Calculations on RbNpS<sub>2</sub> (P6<sub>3</sub>/mmc, #194) with r2SCAN+rVV10 yield an energy of formation of -1.92 eV per atom.

With r²SCAN, we obtain for CrBAsO (Pmc2<sub>1</sub>, #26) a mean Bader charge (Cr) of 0.72 e, a mean Bader charge (B) of 1.33 e, a mean Bader charge (As) of -0.46 e and a mean Bader charge (O) of -1.60 e.

Calculations on BaZn<sub>2</sub>InSn (P4/nmm, #129) with r²SCAN yield a mean Bader charge (Ba) of 1.24 e, a mean Bader charge (Zn) of -0.17 e, a mean Bader charge (In) of -0.21 e and a mean Bader charge (Sn) of -0.68 e.

Calculations on Cs<sub>3</sub>Ca<sub>2</sub>Br<sub>4</sub>Cl<sub>3</sub> (Immm, #71) with r2SCAN+rVV10 yield a mean electron mass of 0.43 electron masses.

Calculations on Rh<sub>13</sub>Ir<sub>3</sub> (Amm2, #38) with r²SCAN yield an energy of formation of 0.04 eV per atom.

Calculations on Sr<sub>3</sub>Si<sub>2</sub>As<sub>4</sub> (C2/c, #15) with GW (G0W0@r2SCAN) yield a calculated least direct gap of 1.85 eV, a quasiparticle weight at valence top of 0.77, a quasiparticle weight at conduction bottom of 0.79, a calculated band gap with spin-orbit coupling of 1.82 eV and a calculated least direct gap with spin-orbit coupling of 1.82 eV.

With r²SCAN, we obtain for GeO2 (Pna21) a calculated band gap of 4.41 eV. Experiment gives GeO2 (rutile, P42/mnm) a band gap of 4.68 eV (10 K, optical absorption).

With r2SCAN+rVV10, we obtain for PaOI<sub>3</sub> (C2/m, #12) a mean Bader charge (Pa) of 2.51 e, a mean Bader charge (O) of -1.22 e and a mean Bader charge (I) of -0.43 e.

Calculations on Sc<sub>4</sub>MgCu (P4/mmm, #123) with r²SCAN yield an energy of formation of -0.08 eV per atom.

Calculations on Ca3Rh2Ga9 (Immm) with r²SCAN yield an energy of formation of -0.59 eV per atom.

With r²SCAN, we obtain for Sc<sub>5</sub>CP<sub>2</sub> (Pbam, #55) a wavelength (dip in reflectance) of 550 nm and a reflectance (dip in reflectance) of 28 %.

With r²SCAN, we obtain for the 99Ru Mössbauer resonance in FeNiRuAl (F-43m, #216) an isomer shift against Ru metal (Ru) of -0.23 mm/s and a quadrupole coupling (Ru) of 0.00 mm/s.

Calculations on Y<sub>3</sub>RhSn<sub>3</sub>Ge<sub>2</sub> (P-62m, #189) with r²SCAN yield an electrons per atom (filled shells, Sn 5p) of 2.6, a band centre from the Fermi level (filled shells, Sn 5p) of -3.67 eV, an electrons per atom (filled shells, Ge 4s) of 1.4, a band centre from the Fermi level (filled shells, Ge 4s) of -8.79 eV, an electrons per atom (filled shells, Ge 4p) of 3.0 and a band centre from the Fermi level (filled shells, Ge 4p) of -3.10 eV.

With r2SCAN+rVV10, we obtain for C<sub>10</sub>H<sub>14</sub>B<sub>2</sub>CdCl<sub>4</sub>N<sub>2</sub>O<sub>4</sub> (P-1, #2) a distance to the next valence band of 0.01 eV.

Calculations on Sr2ZnReO6 (I4/m) with r²SCAN yield a log moment slope with log volume of 0.08 and a hydrostatic bulk modulus of 151 GPa.

With r2SCAN+rVV10 shifted to the HSE06 gap, we obtain for Tl<sub>2</sub>PaU<sub>2</sub>S<sub>6</sub> (C2/m, #12) a refractive index at 589 nm (at 4° from a) of 1.83, a refractive index at 589 nm (along b) of 1.95 and a refractive index at 589 nm (nearly perpendicular to the ab plane) of 2.69.